Calculated properties

InS, sheet
functional: r2SCAN
calculated band gap: 2.29 eV

GaAlNAs (space group P3m1)
functional: HSE06
calculated band gap: 0.00 eV

InTe, sheet
functional: HSE06@PBE
calculated band gap: 2.28 eV

CuI, sheet, two layers, turned 180°, I over I
functional: PBEsol+D3(BJ)+SOC
calculated band gap: 1.50 eV

ScInGa2O6 (space group R3), 1/1 superlattice
functional: r²SCANh
calculated band gap: 4.35 eV

C38-type MnAlGe
functional: PBEsol
calculated band gap: 0.00 eV
lab value: band gap = 0 eV (metallic, no gap)

FeNiGe (space group P63/mmc)
functional: revPBE
calculated band gap: 0.00 eV

In4AlGaAs4Sb2 (space group P3m1), 2/2 superlattice
functional: optB88-vdW
calculated band gap: 0.00 eV

In2GaAlAs4 (space group Pmm2)
functional: PBE+D3
calculated band gap: 0.42 eV

AlGaAsP (space group Pmm2), 2/2 superlattice
functional: PBE
calculated band gap: 1.50 eV

Ba2ZrSnO6 (space group P4/mmm)
functional: PBE
calculated band gap: 2.89 eV
lab value: BaZr0.5Sn0.5O3 (alloy, Pm-3m): band gap = 4.2 eV (UV-vis diffuse reflectance at room temperature)

omeiite (OsAs2) (space group Pnnm)
functional: PBE0@PBE
calculated band gap: 1.84 eV
lab value: optical gap = 0.9 eV (298 K, diffuse reflectance)

MnFeCo4Ni2 (space group P3m1), 1/1 superlattice
functional: WC
calculated band gap: 0.00 eV

GeBi2Te4, nanosheet, bilayer, 0° twist, Te atop Te
functional: HSE06@PBE
calculated band gap: 1.29 eV

HfScN2 (space group P4/mmm), 1/1 superlattice
functional: rev-vdW-DF2
calculated band gap: 0.00 eV

In2PAs (space group P-4m2)
functional: PBEsol
remark: doubtful: the gap is so narrow that the bands may be crossed or inverted
calculated band gap: 0.06 eV

TlGaSeTe, sheet
functional: PBE+D3(BJ)
calculated band gap: 0.00 eV

Mn6AgZnN2 (space group P4/mmm)
functional: PBE
calculated band gap: 0.00 eV

SiSe2 (space group Ibam)
functional: r²SCAN+D3(BJ)
calculated band gap: 1.80 eV
lab value: SiSe2 (phase not stated): band gap = 2.4 eV

WTe2, sheet, two layers, turned 180°, Te over W
functional: LDA (VWN)
calculated band gap: 1.01 eV

K2ClBr (space group R-3m)
functional: PBE0@PBE
calculated band gap: 6.85 eV

Si4C2SnGe (space group Pm), 3/3 superlattice
functional: HSE03
calculated band gap: 0.59 eV

Al3PAsSb (space group P3m1)
functional: HSE06
calculated band gap: 1.12 eV

PrTaTe (space group P4/nmm)
functional: PBEsol
calculated band gap: 0.00 eV